Volume: calculated and measured

### C8H10N4O2 (P21/c)
| source | value | notes |
|---|---|---|
| lab | 8.92 Å³/atom | 133 K, diffraction |
| r2SCAN+rVV10 | 8.42 Å³/atom | calculated |

### C20H10Cl2N2O2 (P-1)
| source | value | notes |
|---|---|---|
| lab | 10.15 Å³/atom | 93 K, diffraction |
| lab | 10.18 Å³/atom | 93 K, diffraction |
| r2SCAN+rVV10 | 9.86 Å³/atom | calculated |

### TiPdGe (P-62m)
| source | value | notes |
|---|---|---|
| lab | 15.52 Å³/atom | 293 K, diffraction |
| LDA | 14.95 Å³/atom | calculated |
| HSE06 | 15.42 Å³/atom | calculated |
| PBEsol | 15.25 Å³/atom | calculated |
| N12 | 15.17 Å³/atom | calculated |
| SOGGA | 15.11 Å³/atom | calculated |
| r2SCAN-L | 15.74 Å³/atom | calculated |
| r2SCAN | 15.54 Å³/atom | calculated |
| PET-MAD-S 1.6 (machine-learned potential) | 15.54 Å³/atom | calculated |

### Cs2AgNbS4 (Fddd)
| source | value | notes |
|---|---|---|
| lab | 32.21 Å³/atom | diffraction |
| PET-MAD-S 1.6+D3(BJ) (machine-learned potential) | 31.67 Å³/atom | calculated |
| PBEsol | 31.35 Å³/atom | calculated |
| PET-OMat-S (machine-learned potential) | 34.39 Å³/atom | calculated |
| r2SCAN | 33.19 Å³/atom | calculated |
| HSEsol | 31.84 Å³/atom | calculated |
| r2SCAN+rVV10 | 31.71 Å³/atom | calculated |
| HSE06 | 33.88 Å³/atom | calculated |

### L12 ThIn3
| source | value | notes |
|---|---|---|
| lab | 30.51 Å³/atom | diffraction |
| r2SCAN | 26.36 Å³/atom | calculated |

### Ag2C6H3O4SBr·H2O (P21/c)
| source | value | notes |
|---|---|---|
| lab | 12.79 Å³/atom | 295 K, diffraction |
| r2SCAN+rVV10 | 11.84 Å³/atom | calculated |

### C2H5IN6PbS (P21/c)
| source | value | notes |
|---|---|---|
| lab | 13.80 Å³/atom | 293 K, diffraction |
| r2SCAN+rVV10 | 13.55 Å³/atom | calculated |

### Sc6FeSb2 (P-62m)
| source | value | notes |
|---|---|---|
| lab | 21.81 Å³/atom | diffraction |
| MACE-MPA-0 (machine-learned potential) | 22.04 Å³/atom | calculated |
| WC | 21.25 Å³/atom | calculated |
| PET-OMAD-S (machine-learned potential) | 21.05 Å³/atom | calculated |
| r2SCAN | 22.2 Å³/atom | calculated |
| PBEsol | 21.08 Å³/atom | calculated |
| SCAN | 21.67 Å³/atom | calculated |
| PBE | 21.95 Å³/atom | calculated |

### betaII-Li2MnSiO4
| source | value | notes |
|---|---|---|
| lab | 10.52 Å³/atom | 295 K, diffraction |
| PBE | 10.77 Å³/atom | calculated |
| r2SCAN+U | 10.47 Å³/atom | calculated |
| PBE+U | 10.88 Å³/atom | calculated |
| HSE06 | 10.49 Å³/atom | calculated |
| r2SCAN | 10.43 Å³/atom | calculated |

### β-Cu(H2PO2)2
| source | value | notes |
|---|---|---|
| lab | 10.69 Å³/atom | 100 K, diffraction |
| r2SCAN+rVV10 | 10.27 Å³/atom | calculated |

### C6H14N4O6Zn (P-1)
| source | value | notes |
|---|---|---|
| lab | 9.57 Å³/atom | 297 K, diffraction |
| r2SCAN+rVV10 | 8.76 Å³/atom | calculated |

### C13H15ClO7 (P1)
| source | value | notes |
|---|---|---|
| lab | 9.43 Å³/atom | 293 K, diffraction |
| r2SCAN+rVV10 | 8.95 Å³/atom | calculated |